Calculated properties

At the hybrid DFT (HSE06) level, alpha-SnS (space group Pnma) (-1.2% biaxial strain in the (010) plane) shows a theoretical bandgap energy of 1.4 eV. In experiments on unstrained SnS (orthorhombic, Pnma), the band gap is 1.09 eV (300 K).

At the hybrid DFT (HSE06) level, LaZnSi (space group P4/nmm) (on the lattice of LaZnAl) shows a theoretical bandgap energy of 0.0 eV.

According to vdW-DF3-opt1, Nb$_5$Pb$_3$ (space group Cmmm, No. 65) has a theoretical bandgap energy of 0.0 eV.

At the hybrid DFT (HSE06) level, LaNi$_2$Mg (space group R-3m, No. 166) shows a theoretical bandgap energy of 0.0 eV.

According to hybrid DFT (HSE06), KLiPtF6 (space group P312) has a theoretical bandgap energy of 5.0 eV.

According to RS-DDH, Zn$_4$InGaO$_7$ (space group P6$_3$/mmc, No. 194) (+3% uniaxial strain along [1-100], other dimensions held) has a theoretical bandgap energy of 3.3 eV. In the lab, Zn4InGaO7 (amorphous) shows an optical gap of 2.85 eV (298 K, nominal target composition, film Zn content differs, Tauc plot).

At the DFT-PBEsol level, CsKPt$_3$Se$_4$ (space group Fmm2, No. 42) shows a theoretical bandgap energy of 1.0 eV.

According to r²SCAN+SOC, MoZr$_2$TiN$_4$ (space group Pmm2, No. 25) has a theoretical bandgap energy of 0.0 eV.

At the hybrid DFT (HSE06) level, Lu$_2$CrO$_6$ (space group I-42m, No. 121) (+4.5% shear strain between [110] and [001]) shows a theoretical bandgap energy of 3.6 eV.

At the HSE12 level, Ag$_3$Cd$_2$BiO$_6$ (space group C2/m, No. 12) (-1% biaxial strain in the (010) plane) (remark: doubtful) shows a theoretical bandgap energy of 1.3 eV.

At the optPBE-vdW level, K$_2$SnBr$_4$ (space group C2/m, No. 12) (remark: doubtful: it relaxed to a cell whose proportions differ from the given one's by over 8%) shows a theoretical bandgap energy of 2.4 eV.

At the hybrid DFT (HSE06) level, L12 TiPd3 (space group Pm-3m) (+1.5% biaxial strain in the (111) plane) shows a theoretical bandgap energy of 0.0 eV.

At the hybrid DFT (HSE06) level, Na$_5$H$_3$F$_2$ (space group C2/m, No. 12) shows a theoretical bandgap energy of 5.3 eV.

At the r²SCANh level, FrOsF$_6$ (space group R-3m, No. 166) (-1% biaxial strain in the (10-10) plane) shows a theoretical bandgap energy of 3.3 eV.

At the hybrid DFT (HSE06) level, TiRuAu2 (space group P4/mmm) shows a theoretical bandgap energy of 0.0 eV.

At the optB88-vdW level, ordered MgS$_{0.5}$Se$_{0.5}$ (space group R-3m, No. 166) (+1% biaxial strain in the (0001) plane, other dimensions held) shows a theoretical bandgap energy of 2.1 eV.

At the hybrid DFT (HSE06) level, Ba$_2$SiAl (space group R3m, No. 160) (on the lattice of Ba2GaAl) shows a theoretical bandgap energy of 0.0 eV.

According to M05, 4H-germanium carbide has a theoretical bandgap energy of 4.0 eV.

At the hybrid DFT (HSE06) level, tungsten digermanide (space group I4/mmm, No. 139) (-1% biaxial strain in the (001) plane) shows a theoretical bandgap energy of 0.0 eV.

According to LDA (VWN), Pb$_3$Sn$_2$CdTe$_6$ (space group C2/m, No. 12) (remark: doubtful: the gap is so narrow that the bands may be crossed or inverted) has a theoretical bandgap energy of 0.1 eV.

According to DFT-PBEsol, AgGa$_3$As$_2$Te$_2$ (space group P-4m2, No. 115) (on the lattice of AgAl3As2Te2) has a theoretical bandgap energy of 0.0 eV.

At the evGW0@r²SCAN level, TiSi2-type RuAl$_2$ (+0.75% uniaxial strain along [010]) shows a theoretical bandgap energy of 1.1 eV. As measured, unstrained RuAl2 (Fddd) has a band gap of 0.3 eV (polycrystal, 95% dense, Arrhenius fit of resistivity above 500 K).

According to hybrid DFT (HSE06), Ba2HfS4 (space group I4/mmm) (-2.25% biaxial strain in the (001) plane, other dimensions held) has a theoretical bandgap energy of 1.4 eV.

According to r²SCAN+rVV10, Nb$_4$Co$_4$Ga$_2$BiSb (space group I-4, No. 82) has a theoretical bandgap energy of 1.1 eV.

At the evGW0@r²SCAN level, InAlBP$_3$ (space group Cm, No. 8) shows a theoretical bandgap energy of 1.5 eV.

At the SG4 level, ordered NaAgBr$_{1.5}$I$_{0.5}$ (space group P4/mmm, No. 123) shows a theoretical bandgap energy of 0.5 eV.

According to HSE12s, SrZrSeO6 (space group P312) (on the lattice of SrZrTeO6) has a theoretical bandgap energy of 3.8 eV.

According to DFT-PBEsol, Ba2Ir2Zn (space group R-3m) has a theoretical bandgap energy of 0.0 eV.

According to HISS, Cu$_2$HgSiS$_4$ (space group I-42m, No. 121) has a theoretical bandgap energy of 2.2 eV.

According to M08-HX, GaB$_2$N$_2$P (space group I-4m2, No. 119) (at 6 GPa) has a theoretical bandgap energy of 4.4 eV.

According to BEEF-vdW, HfZrZn (space group P6$_3$/mmc, No. 194) (on the lattice of HfZrAl) has a theoretical bandgap energy of 0.0 eV.

At the DD-r²SCANH level, ZrO2 (space group C2/m) shows a theoretical bandgap energy of 6.9 eV. In experiments on ZrO2 (phase not stated), the band gap is 5.8 eV.